{"compound": "Ga2SeS", "space_group": "P-6m2, hexagonal", "system": "-1.2% (0001) biaxial strain", "method": "r2SCAN+rVV10", "lattice parameter a [Å]": 3.623, "unit-cell edge length c [Å]": 15.90, "volumetric mass density [g/cm^3]": 4.601, "average distance from each atom to its closest neighbor [Å]": 2.382, "distance from gallium to the closest atom in its first coordination shell [Å]": 2.342, "maximum distance from Ga to its first-shell neighbors [Å]": 2.437}
{"compound": "GaInSe2", "space_group": "I222, orthorhombic", "system": "+2.4% (001) biaxial strain", "method": "r2SCAN meta-GGA", "lattice parameter a [Å]": 6.716, "cell length b [Å]": 8.131, "unit-cell edge length c [Å]": 7.881, "volumetric mass density [g/cm^3]": 5.286, "average distance from each atom to its closest neighbor [Å]": 2.694, "distance from gallium to the closest atom in its first coordination shell [Å]": 2.448}
{"compound": "InCu7O4", "space_group": "C2/m", "system": "-3% biaxial strain in the (100) plane", "method": "DFT (PBEsol)", "lattice parameter a [Å]": 6.647, "cell length b [Å]": 5.742, "unit-cell edge length c [Å]": 8.843, "volumetric mass density [g/cm^3]": 6.256, "average distance from each atom to its closest neighbor [Å]": 1.879, "distance from oxygen to the closest atom in its first coordination shell [Å]": 1.820}
{"compound": "MoWTi2C4", "space_group": "C2/m, monoclinic", "system": "+2% (001) biaxial strain", "method": "r2SCAN meta-GGA", "lattice parameter a [Å]": 10.44, "cell length b [Å]": 3.120, "unit-cell edge length c [Å]": 5.252, "volumetric mass density [g/cm^3]": 8.350, "average distance from each atom to its closest neighbor [Å]": 2.161, "distance from titanium to the closest atom in its first coordination shell [Å]": 2.153}
{"compound": "BiTeCl (bismuth tellurochloride)", "space_group": "P63mc, hexagonal", "system": "+1.6% (0001) biaxial strain", "method": "PBE+D3(BJ)", "lattice parameter a [Å]": 4.310, "unit-cell edge length c [Å]": 12.23, "volumetric mass density [g/cm^3]": 6.283, "average distance from each atom to its closest neighbor [Å]": 2.999, "distance from bismuth to the closest atom in its first coordination shell [Å]": 2.983, "maximum distance from Bi to its first-shell neighbors [Å]": 3.031, "experiment": "BiTeCl (hexagonal layered low-pressure phase, P63mc): a = 4.245, c = 12.399 Å (single crystal, single-crystal XRD)"}
{"compound": "Tl2Na4CSe", "space_group": "R-3m, rhombohedral", "method": "DFT (PBE)", "lattice parameter a [Å]": 4.552, "unit-cell edge length c [Å]": 34.30, "volumetric mass density [g/cm^3]": 4.787, "average distance from each atom to its closest neighbor [Å]": 2.886}
{"compound": "Be4I5Br3", "space_group": "P1, triclinic", "system": "-1.5% (001) biaxial strain", "method": "r2SCAN+D3(BJ)", "lattice parameter a [Å]": 6.818, "cell length b [Å]": 6.840, "unit-cell edge length c [Å]": 8.428, "volumetric mass density [g/cm^3]": 4.007, "average distance from each atom to its closest neighbor [Å]": 2.285, "distance from bromine to the closest atom in its first coordination shell [Å]": 2.191}
{"compound": "NiPt2IrSi4", "space_group": "Pm, monoclinic", "system": "+0.5% (010) biaxial strain", "method": "DFT (PBEsol)", "lattice parameter a [Å]": 5.407, "cell length b [Å]": 3.486, "unit-cell edge length c [Å]": 5.925, "volumetric mass density [g/cm^3]": 11.20, "average distance from each atom to its closest neighbor [Å]": 2.369, "distance from platinum to the closest atom in its first coordination shell [Å]": 2.406}
{"compound": "CrCoLi2F7", "space_group": "C2/m, monoclinic", "method": "PBE+U", "lattice parameter a [Å]": 12.47, "cell length b [Å]": 7.368, "unit-cell edge length c [Å]": 6.995, "cell angle beta (conventional cell) [deg]": 123.9}
{"compound": "ZrCu", "space_group": "Cm, monoclinic", "system": "+0.5% (001) biaxial strain", "method": "r2SCAN meta-GGA", "lattice parameter a [Å]": 6.602, "cell length b [Å]": 8.273, "unit-cell edge length c [Å]": 5.236, "volumetric mass density [g/cm^3]": 7.367, "average distance from each atom to its closest neighbor [Å]": 2.636, "distance from zirconium to the closest atom in its first coordination shell [Å]": 2.654, "experiment": "unstrained ZrCu (amorphous): density 7.3 g/cm³ (melt-spun metallic glass ribbon)"}
{"compound": "FeS (iron(II) sulfide)", "space_group": "P4/nmm, tetragonal", "method": "PBE+D3(BJ)", "lattice parameter a [Å]": 3.567, "unit-cell edge length c [Å]": 4.851, "volumetric mass density [g/cm^3]": 4.729, "average distance from each atom to its closest neighbor [Å]": 2.158, "experiment": "a = 3.683, c = 5.034 Å (tetragonal anti-PbO type, single crystal, 298 K, powder XRD), density 4.3 g/cm³ (mackinawite, natural mineral, minor Ni, calculated from X-ray cell)"}
{"compound": "V2Al2Cs2O9", "space_group": "P-1, triclinic", "method": "PBE+U", "lattice parameter a [Å]": 5.340, "cell length b [Å]": 7.722, "unit-cell edge length c [Å]": 8.148}
{"compound": "SnCr3N", "space_group": "R-3m, rhombohedral", "method": "DFT (PBE)", "lattice parameter a [Å]": 5.593, "unit-cell edge length c [Å]": 6.865, "volumetric mass density [g/cm^3]": 7.734, "average distance from each atom to its closest neighbor [Å]": 2.142, "distance from chromium to the closest atom in its first coordination shell [Å]": 1.979, "maximum distance from Cr to its first-shell neighbors [Å]": 1.979}
{"compound": "In2CS", "space_group": "R3m, rhombohedral", "system": "+1% (0001) biaxial strain", "method": "DFT (PBEsol)", "lattice parameter a [Å]": 3.833, "unit-cell edge length c [Å]": 19.72, "volumetric mass density [g/cm^3]": 5.435, "average distance from each atom to its closest neighbor [Å]": 2.277, "distance from carbon to the closest atom in its first coordination shell [Å]": 2.153, "maximum distance from C to its first-shell neighbors [Å]": 2.249}
{"compound": "GaInS3", "space_group": "Cm, monoclinic", "method": "DFT-LDA", "lattice parameter a [Å]": 15.54, "cell length b [Å]": 3.719, "unit-cell edge length c [Å]": 7.221, "volumetric mass density [g/cm^3]": 4.572, "average distance from each atom to its closest neighbor [Å]": 2.378, "cell angle beta (conventional cell) [deg]": 102.1}
{"compound": "InAgNi2", "space_group": "P-6m2, hexagonal", "system": "+3% (0001) biaxial strain", "method": "DFT (PBEsol)", "lattice parameter a [Å]": 5.154, "unit-cell edge length c [Å]": 8.557, "volumetric mass density [g/cm^3]": 8.607, "average distance from each atom to its closest neighbor [Å]": 2.592, "distance from indium to the closest atom in its first coordination shell [Å]": 2.591, "maximum distance from In to its first-shell neighbors [Å]": 3.342}